formula  symmetry  method  cell volume per atom [A^3/atom]  expt.
Ta3Co2Si  Fd-3m  DFT-r2SCAN  14.2  -
CdBa2Sb2  Cmc21  r2SCAN+rVV10  37.7  -
CrCdF5  Immm  r2SCAN+U+rVV10  14.0  -
Mn2Mg2AsBr5  Cmmm  r2SCAN+U+rVV10  24.3  -
SnIrHfNa  F-43m  DFT-r2SCAN  17.8  -
TiZnLa2O6  C2/m  DFT-HSE06  12.3  TiZnLa2O6 (P21/c): volume 12.33 Å³/atom (diffraction)
TlOCl  Pmmn  DFT-r2SCAN  22.0  -
BC5  P3m1  DFT-PBE  6.0  -